Simulation summary

rev-vdW-DF2 run on SnF4 (space group I-43m) (remark: doubtful: two programs disagree under rev-vdW-DF2) finished: volume = 13.9 Å³/atom [measured: SnF4 (I4/mmm): volume = 13.01 Å³/atom (diffraction)]